Calculated properties

## Cu-Al compound CuAl (P2/m, No. 10)
HSEsol results
volume: 13.1 Å³/atom
experiment: CuAl (C2/m): volume = 14.03 Å³/atom (diffraction)

## AgGaP₂S₆ (C2, No. 5)
PET-OMat-S+D3(BJ) (machine-learned potential) results
volume: 20.2 Å³/atom

## NbSiAs (P4/nmm, No. 129), -3% (110) biaxial strain
HSE results
volume: 15.2 Å³/atom
experiment: unstrained NbSiAs (P4/nmm): volume = 16.04 Å³/atom (diffraction)

## Tl-Bi compound Tl₄Bi (P3̄m1, No. 164)
BEEF-vdW results
volume: 33.4 Å³/atom

## Ga₄C₃ (gallium carbide) (R3̄m, No. 166), -0.8% (0001) biaxial strain
GGA-PBEsol results
volume: 12.1 Å³/atom

## Zn-Pd-Cu compound Zn₃PdCu₄ (Im3̄m, No. 229)
r²SCAN results
volume: 12.7 Å³/atom

## Sc2FeRuIn2 (Amm2), +2.4% uniaxial strain along [100]
r²SCAN+rVV10 results
volume: 17.7 Å³/atom

## Y₂BiO₂ (yttrium bismuth oxide) (I4/mmm, No. 139)
HSE results
volume: 20.1 Å³/atom

## Sn₅Ge₄Si₃ (P3m1, No. 156)
LDA results
volume: 26.3 Å³/atom

## ordered In₀.₇₅Ga₀.₂₅N (P4̄3m, No. 215)
GFN1-xTB (tight binding) results
volume: 16.0 Å³/atom

## Ni₃SnN (nickel tin nitride) (Pm3̄m, No. 221)
BLYP results
volume: 12.6 Å³/atom

## Na2MgSiSe4 (I-42m)
HSE results
volume: 23.5 Å³/atom